With r2SCAN, we obtain for GeSi7C2 (space group R3m) (-3% biaxial strain in the (0001) plane, other dimensions held) (remark: without LO-TO splitting) a top optical phonon of 784 cm⁻¹. Calculations on K5AgO2S (space group P4/mmm) with HSE06 (remark: without LO-TO splitting) yield a top optical phonon of 538 cm⁻¹. Calculations on PdTaGe$_2$ (space group P4/nmm, tetragonal) with HSE06 (remark: without LO-TO splitting) yield a top optical phonon of 260 cm⁻¹. As measured, unstrained InTaO4 (P2/c) has a highest zone-centre phonon of 829 cm⁻¹ (powder, Raman scattering). Calculations on wolframite InTaO4 (space group P2/c) (+0.5% uniaxial strain along [010]) with PBEsol (remark: without LO-TO splitting) yield a top optical phonon of 800 cm⁻¹. With PET-OMat-S (machine-learned potential), we obtain for GaFe$_5$ (space group C2/m, monoclinic) (remark: without LO-TO splitting) a top optical phonon of 309 cm⁻¹. With PBEsol, we obtain for Cu3Au-type SnPt$_3$ (+1% biaxial strain in the (001) plane) (remark: without LO-TO splitting) a top optical phonon of 176 cm⁻¹. With LDA, we obtain for Rb2CaCl2I2 (space group I4/mmm) (remark: without LO-TO splitting) a top optical phonon of 314 cm⁻¹. With rVV10, we obtain for AuH$_4$WNS$_4$ (space group I-4, tetragonal) (remark: without LO-TO splitting) a top optical phonon of 3244 cm⁻¹.